First-principles data

According to r²SCAN+rVV10, rhombohedral BrCrTe [R3m, No. 160] has an E_f of -0.84 eV atom⁻¹.
At the WC level, tetragonal O₄Rb₃Tc [I-42m, No. 121] (+1% uniaxial strain parallel to [100]) shows a calculated band gap E_g of 0.68 eV.
According to HSE06, tetragonal CuNi₃Pt₄ [P4/mmm, No. 123] (at p = 10 GPa) (remark: doubtful) has a volume of 13.0 Å^3/atom.
According to r2SCAN, orthorhombic NO₂SrTa [Pmc2₁, No. 26] (-1% uniaxial strain parallel to [010]) has a conduction-band effective mass of 0.59 mₑ.
At the r2SCAN level, rhombohedral GaLuO₃ [R3m, No. 160] (in the unit cell of GaInO₃) shows a harmonic average of the effective mass of holes over crystal directions of 1.968 mₑ.
At the PBEsol level, a two-dimensional (2D) nanosheet of CdSeSnTe (remark: doubtful: the smearing may have much effect on the result; without LO-TO splitting) shows a highest phonon wavenumber at q = 0 (without LO–TO splitting) of 176 cm-1.
According to r²SCANh, cinnabar (HgS) [P3₂21, No. 154] (biaxial ε_∥ = +0.75%, (11-20) plane) has a calculated lowest direct bandgap of 2.600 eV. As measured, unstrained HgS (red, P3121) has a band gap of 2.07 eV.
According to HSE06, monoclinic AgBaN [C2/c, No. 15] has a calculated band gap E_g of 1.16 eV.
According to CHGNet 0.3.0 (machine-learned potential), Y2CrAlO6 [P4/mmm] (remark: not the ground state) has a volume of 10.9 Å^3/atom.
At the r2SCAN level, Co2PdNi2 [C2/m] shows a DOS near E_F (about ±0.2 eV) of 0.977 states/eV per atom, a spin polarization near E_F of -73.18 % and a maximum atom-resolved spin moment of 1.968 μ_B.
At the PBEsol level, tetragonal CuHfTi₂ [P4/mmm, No. 123] shows a D_calc of 8.526 g/cm³, an average nearest-neighbor distance of 2.738 angstrom, a lattice constant a of 2.985 angstrom, a c lattice constant of 7.385 angstrom and an average of the 13 shortest interatomic distances from the Ti site of 2.898 angstrom.
At the r2SCAN level, Cr4Al3 [I4/mmm] (+1.6% biaxial strain in the (001) plane, other dimensions held) (remark: doubtful) shows a calculated band gap E_g of 0.00 eV.
According to rVV10, monoclinic C₆H₂Cl₂O₄ [P2₁/c, No. 14] (biaxial ε_∥ = +2%, (001) plane) has a harmonic average of the effective mass of holes over crystal directions of 2.909 mₑ, a strain energy E_s of 0.863 meV per atom and an average in-plane stress (tensile positive) of 0.537 GPa.
According to EAM (force field), tetragonal AgAu₃Pd₂₀ [I4/mmm, No. 139] (+1.6% uniaxial strain parallel to [110]) has a strain energy E_s of 0.864 meV per atom and a uniaxial stress σ (positive in tension) of 1.155 GPa.
At the LAK level, monoclinic AgInSn₂Te₄ [P2/m, No. 10] (remark: doubtful: it includes the strain energy of another functional's geometry) shows an E_f of -0.16 eV atom⁻¹.
According to rVV10, Nb2WReTe8 [Pmm2] has a bulk modulus of 39 GPa.
According to rVV10, trigonal Hf₂NbSe₆TaTe₂ [P3m1, No. 156] has a DOS near E_F (about ±0.4 eV) of 0.413 states/eV per atom.
According to PET-OMat-S (machine-learned potential), Ni2CuPb [Fm-3m] (remark: without LO-TO splitting) has a highest phonon wavenumber at q = 0 (without LO–TO splitting) of 189 cm-1.
At the r2SCAN level, pyrite-type O₂Pb (biaxial ε_∥ = +1%, (001) plane) shows a volume of 13.1 Å^3/atom. In experiments on unstrained O2Pb (P42/mnm), the volume is 13.87 Å³/atom (diffraction).
At the PBEsol level, MnH12TeO9 [R3] (at 3 GPa) (remark: doubtful) shows a harmonic average of the effective mass of holes over crystal directions of 8.008 mₑ.
At the PBEsol level, tetragonal PdTi₄ [I4/mmm, No. 139] shows an E_f of -0.24 eV atom⁻¹.
At the vdW-DF3-opt1 level, orthorhombic PSc₂Se [Pmmn, No. 59] shows a DOS near E_F (about ±0.2 eV) of 0.350 states/eV per atom.
At the r2SCAN level, 9R-BaO₃Ru [R-3m, No. 166] (+1.5% uniaxial strain parallel to [1-100]) shows a mean transverse normal strain of -0.404 %.
According to MACE-MPA-0 (machine-learned potential), tetragonal CrTa₂ [I4/mmm, No. 139] has a volume of 16.0 Å^3/atom.
According to PBEsol, InGaAsSb [P3m1] (on the lattice of InGaPSb) has a DOS near E_F (about ±0.2 eV) of 0.131 states/eV per atom.
At the PET-OMat-S (machine-learned potential) level, monoclinic Ge₂Pd [C2/m, No. 12] shows an E_f of -0.20 eV atom⁻¹.
According to MACE-MPA-0 (machine-learned potential), tetragonal Al₂CuNiRu₂ [P4mm, No. 99] ([100] axis strained by +1%, remaining dimensions unchanged) has a strain energy E_s of 1.032 meV per atom and a uniaxial stress σ (positive in tension) of 2.520 GPa.
According to v2-sregTM, Mo2GaC MAX phase [P63/mmc] has a DOS near E_F (about ±0.2 eV) of 0.570 states/eV per atom.
According to rVV10, triclinic C₁₀H₈Cl₂F₂N₂Pt [P-1, No. 2] has a volume of 11.6 Å^3/atom. Experiment gives it a volume of 11.95 Å³/atom (150 K, diffraction).
According to TASK, rhombohedral AsCs₅LiSb [R3m, No. 160] has a calculated band gap E_g of 2.44 eV.
At the vdW-DF2 level, trigonal S₄Te₂Zr₃ [P3m1, No. 156] (at p = 6 GPa) shows a calculated band gap E_g of 0.00 eV.
At the MACE-MPA-0 (machine-learned potential) level, In2GaAl2P5 [I-4m2] shows an elastic stiffness c44 of 50.19 GPa, a ν_H of 0.298, an empirical Vickers hardness estimate of 5.841 GPa, a polycrystalline longitudinal sound velocity of 6.059 km/s, an isotropic aggregate V_S of 3.248 km/s and an elastic Debye temperature θ_D of 379.6 K.